Computed values

compound	symmetry	case	method	result	experiment
GaNbO$_{4}$	I4$_{1}$md	neutral antisite Nb on the Ga sublattice, supercell of 36 atoms	GW (G₀W₀@r2SCAN)	calculated largest gap near E$_{F}$ 1.926 eV; calculated ε(lowest unoccupied) − ε(highest occupied) 1.293 eV	-
M-YTaO4	C2/c	La substituting for Ta, 1 in 8	HSE06	calculated largest gap near E$_{F}$ 3.252 eV; calculated ε(lowest unoccupied) − ε(highest occupied) 2.149 eV; total spin magnetic moment of the cell 2 μ_B; highest spin moment of any atom 0.633 μ_B	undoped YTaO4 (C2/c): optical gap 5.0 eV (single crystal, absorption edge from Tauc plots of polarized transmittance)